Calculated properties

According to HSE06, Pb4CdSTe4 in R3m ([11-20], [1-100] shear strain component = +1.2%) has a theoretical minimum direct band gap of 1.096 eV, a strain-induced change in total energy of 0.159 meV atom⁻¹ and a shearing stress (τ) of 0.151 GPa.

At the GW (G0W0 from r2SCAN) level, ordered In0.25Ga0.75N in R3m ([1-100], [11-20] shear strain component = +0.75%) shows a theoretical minimum direct band gap of 1.630 eV. Experimentally, In0.25Ga0.75N (alloy, wurtzite, P63mc) has a band gap of 2.71 eV (film, spectroscopic ellipsometry).

At the PBEsol level, Ca2MgAsSb in Cmc21 shows a theoretical minimum direct band gap of 1.121 eV.

According to PBEsol, B5Bi2As2Sb in R3m (-1% biaxial strain parallel to (0001)) has a theoretical minimum direct band gap of 0.559 eV.

At the HSE06 level, Ge2Si in P-3m1 shows a theoretical minimum direct band gap of 1.230 eV.

At the HSE06 level, B2PSb in R3m shows a theoretical minimum direct band gap of 1.748 eV.

At the HSE06 level, zinc oxide in I4/m shows a theoretical minimum direct band gap of 2.781 eV. As measured, ZnO (adamantine, P63mc) has a band gap of 3.3 eV (300 K).

At the WC level, irarsite (IrAsS) in P213 shows a theoretical minimum direct band gap of 2.037 eV.

According to DD-r2SCANH, Li3NbS4 in P-43m has a theoretical minimum direct band gap of 5.617 eV.

According to PBE0, SrNiF6 in R-3m (-3% biaxial strain in the (11-20) plane) has a theoretical minimum direct band gap of 4.538 eV.

At the GW (G0W0 from r2SCAN) level, Sr3Ga2O6 in I4/mmm shows a theoretical minimum direct band gap of 3.704 eV.

At the TASK level, K3BO3 in P63/m (on the lattice of Tl3BO3) shows a theoretical minimum direct band gap of 2.717 eV.

According to r2SCAN-L, Mg2GeO4 in Fd-3m (+3.6% uniaxial strain along [001]) has a theoretical minimum direct band gap of 3.434 eV. Experiment gives Mg2GeO4 (spinel, Fd-3m) an optical gap of 5.1 eV (film, spectroscopic ellipsometry).

According to HSE06, Ca3SeC3 in Cmmm (ε_[010] = +1.5%, uniaxial) has a theoretical minimum direct band gap of 1.066 eV, a strain-induced change in total energy of 2.391 meV atom⁻¹ and a stress along the uniaxial loading direction (positive for tension) of 2.399 GPa.

According to DD-r2SCANH, Sr2Hf3S8 in C2/m (at a pressure of 6 GPa) has a theoretical minimum direct band gap of 2.942 eV.

According to HSE06, NaCu3TiS4 in P-43m has a theoretical minimum direct band gap of 3.195 eV.

At the HSE06 level, In5Al2P4As3 in R3m (lattice parameters set to Ga5Al2P4As3 values) shows a theoretical minimum direct band gap of 2.173 eV.

At the HSE06 level, Ag2VAsO6 in P-1 shows a theoretical minimum direct band gap of 2.953 eV.

At the r2SCANh level, mercury telluride in F-43m shows a theoretical minimum direct band gap of 0.197 eV. Experiment gives HgTe (F-43m) a band gap of 0.0 eV (300 K).

According to rev-vdW-DF2, mercury(II) cyanamide in P21/c has a theoretical minimum direct band gap of 2.079 eV.

At the HSE06 level, Pb5Se4Te in C2/m (-0.75% uniaxial strain along [001]) shows a theoretical minimum direct band gap of 0.859 eV, a strain-induced change in total energy of 0.256 meV atom⁻¹ and a stress along the uniaxial loading direction (positive for tension) of -0.354 GPa.

According to HSE06+D3(BJ), InClBr2 in P1 has a theoretical minimum direct band gap of 4.057 eV.

At the evGW0@PBEsol level, gamma-germanium nitride (ε_[001] = +2%, uniaxial) shows a theoretical minimum direct band gap of 3.131 eV.

At the HSE06 level, PdTeO3 in P21/m (+0.5% biaxial strain parallel to (001)) shows a theoretical minimum direct band gap of 2.511 eV.

At the WC level, CaGeTe2 in P4/mmm shows a theoretical minimum direct band gap of 0.842 eV.

At the HLE17 level, tetragonal perovskite PTO (+1% biaxial strain parallel to (110)) shows a theoretical minimum direct band gap of 2.829 eV.

According to HSE06, ordered Hf0.5Ti0.5Se2 in C2/m has a theoretical minimum direct band gap of 0.458 eV.

According to HSE06, sodium iodate in R3m has a theoretical minimum direct band gap of 3.434 eV.

At the r²SCAN level, ceria (cerium dioxide) in Fm-3m (-4.5% biaxial strain parallel to (110)) shows a theoretical minimum direct band gap of 2.380 eV. As measured, unstrained CeO2 (fluorite, Fm-3m) has a smallest direct gap of 3.37 eV (powder, diffuse reflectance).

At the r²SCAN level, ordered Sc0.2Ga0.8N in I4/m shows a theoretical minimum direct band gap of 2.483 eV.

At the HSE06 level, BaSrZr2O6 in Imm2 shows a theoretical minimum direct band gap of 5.119 eV.

According to PBEsol, KSrCO3F in P-6m2 (-2% biaxial strain parallel to (0001)) has a theoretical minimum direct band gap of 4.216 eV. As measured, unstrained KSrCO3F (P-6m2) has an optical gap of 6.36 eV (single crystal, UV transmission cut-off wavelength).